Calculated properties

- Cs2AgBiCl6 double perovskite (Fm-3m), -1.2% biaxial strain in the (111) plane: GLLB-SC theoretical smallest direct gap 4.204 eV
- Cu2O (Pn-3m), at 6 GPa: GW (G₀W₀@PBE) theoretical smallest direct gap 1.123 eV; vs experiment: Cu2O (Pn-3m) at ambient pressure: band gap = 2.0 eV (bulk)
- Ta2O5 (Cm), +3% shear strain between [010] and [001]: HSE06@PBE theoretical smallest direct gap 5.050 eV; vs experiment: unstrained Ta2O5 (Amm2): band gap = 4.0 eV (powder, diffuse reflectance)
- AlSi2NbO8 (I-4m2): r2SCAN theoretical smallest direct gap 4.037 eV